Computed values

vdW-DF3-opt2 gives Li2In2GeS6 (space group Cc) a calculated energy gap of 1.84 eV. Experiment gives it a band gap of 3.45 eV (powder).
HSEsol gives xenotime YPO4 a calculated energy gap of 7.86 eV. When YPO4 (I41/amd) is measured, the optical gap is 8.55 eV (powder, 7 K, exciton peak in VUV luminescence excitation spectrum).
G0W0 from PBE gives Pr3Ga3Ge2O10S3 (space group P-62c, #190) (with r2SCAN cell and atomic positions) (remark: 4f levels left out) a calculated energy gap of 4.96 eV.
r2SCAN0 gives delafossite AgInO2 (space group R-3m, #166) a calculated energy gap of 2.72 eV. In experiments on AgInO2 (R-3m), the band gap is 1.92 eV (α, delafossite).